Computed values

We ran PET-OMat-S (machine-learned potential) on rock-salt SrSe (Fm-3m) and found that its cell volume per atom is 31 Å^3/atom. In the lab, it shows a volume of 30.23 Å³/atom (diffraction). We ran PBEsol on wurtzite ZnS (P63mc) (-0.75% biaxial strain in the (0001) plane) and found that its cell volume per atom is 19 Å^3/atom. Experimentally, unstrained ZnS (P63mc) has a volume of 19.81 Å³/atom (diffraction). We ran PBE+D3(BJ) on magnesia (at 3 GPa) and found that its cell volume per atom is 9 Å^3/atom. Measurements on MgO (Fm-3m) at ambient pressure find a volume of 9.34 Å³/atom (diffraction). When the magnesium aluminum silicide MgAlSi (#129) is calculated with PBEsol, the cell volume per atom is 18 Å^3/atom. We ran r2SCAN on β-sodium azide (+1% [11-20] uniaxial strain) and found that its cell volume per atom is 14 Å^3/atom. When ordered ScSe₀.₅S₀.₅ (#123) is calculated with PET-OMAD-S (machine-learned potential), the cell volume per atom is 18 Å^3/atom. When the Mo-Cu compound Mo₃Cu (#221) is calculated with PBE, the cell volume per atom is 15 Å^3/atom. We ran PBEsol on the indium aluminum phosphide In₂AlP₃ (#119) and found that its cell volume per atom is 24 Å^3/atom. We ran PET-MAD-S 1.6 (machine-learned potential) on the scandium aluminum phosphide ScAlP₂ (#115) and found that its cell volume per atom is 23 Å^3/atom. We ran WC on HfSiC₂ (#156) and found that its cell volume per atom is 13 Å^3/atom. We ran PET-OMAD-S (machine-learned potential) on the beryllium zinc sulfide BeZnS₂ (#115) and found that its cell volume per atom is 17 Å^3/atom. When Cs3RbBr4 (Pm-3m) is calculated with PBE, the cell volume per atom is 49 Å^3/atom. We ran PET-OMAD-S (machine-learned potential) on PbSiO₄ (#109) and found that its cell volume per atom is 11 Å^3/atom. When B2 PdCu (#221) (-2% [110] uniaxial strain) is calculated with PBEsol, the cell volume per atom is 13 Å^3/atom. In experiments on unstrained PdCu (Pm-3m), the volume is 13.34 Å³/atom (diffraction). When the Pd-Rh compound PdRh (#123) is calculated with PET-OMAD-S (machine-learned potential), the cell volume per atom is 14 Å^3/atom. We ran PBEsol on gallium antimonide (biaxially strained by -3.6% in the (001) plane) and found that its cell volume per atom is 27 Å^3/atom.